At the DFT (PBE) level, O6 Pb2 Sc1 Ta1 (Amm2, No. 38) (biaxially strained by +4.5% in the (100) plane) shows an atomic volume of 15.1 Å3/atom.

According to optB88-vdW, Mo1 Se2 Te2 W1 (P3m1, No. 156) (biaxially strained by -2% in the (0001) plane) has an atomic volume of 23.7 Å3/atom.

At the PET-OMat-S (machine-learned potential) level, As1 Bi1 Pb2 S6 (C2/m, No. 12) shows an atomic volume of 25.0 Å3/atom.

According to DFT (PBEsol), InGa3P4 (R3m) has an atomic volume of 21.4 Å3/atom.

At the r2SCAN+rVV10 level, Bi5 Sb3 (R3m, No. 160) shows an atomic volume of 33.9 Å3/atom.

At the AM05 level, C1 N1 Ta1 V1 (R3m, No. 160) shows an atomic volume of 9.8 Å3/atom.

According to SevenNet-0 (machine-learned potential), K1 La1 O6 Ti2 (Cm, No. 8) has an atomic volume of 12.3 Å3/atom.

At the CHGNet 0.3.0 (machine-learned potential) level, Ga1 S8 V4 (F$\bar{4}$3m, No. 216) (uniaxial [001] strain of -1.2%) shows an atomic volume of 17.6 Å3/atom. In experiments on unstrained Ga1 S8 V4 (F-43m), the volume is 17.34 Å³/atom (diffraction).

At the DFT (PBE) level, Si11 Sn1 (Cm, No. 8) (6 GPa) shows an atomic volume of 21.7 Å3/atom.

According to DFT (PBE), SiO2 (P6222) (+1.5% biaxial strain in the (10-10) plane) has an atomic volume of 14.2 Å3/atom. Experimentally, unstrained SiO2 (P6222) has a volume of 13.23 Å³/atom (diffraction).

At the DFT (PBE) level, C3 Si1 (P3m1, No. 156) shows an atomic volume of 8.1 Å3/atom.

According to PW91, Al3 Ga1 N4 (P3m1, No. 156) has an atomic volume of 11.0 Å3/atom.

At the PBE+D4 level, β-gallium(II) sulfide (P6$_{3}$/mmc, No. 194) (input structure in space group P63/mmc) shows an atomic volume of 21.2 Å3/atom. Measurements on it find a volume of 21.57 Å³/atom (diffraction).

At the SevenNet-0 (machine-learned potential) level, As1 Ga4 P3 (R3m, No. 160) shows an atomic volume of 21.5 Å3/atom.

At the GFN1-xTB (tight binding) level, N8 Pb1 Si5 (R$\bar{3}$m, No. 166) (biaxially strained by -1.5% in the (0001) plane) shows an atomic volume of 9.5 Å3/atom.

According to DFT-LDA, gamma-copper(I) iodide has an atomic volume of 26.0 Å3/atom. In experiments on it, the volume is 27.74 Å³/atom (diffraction).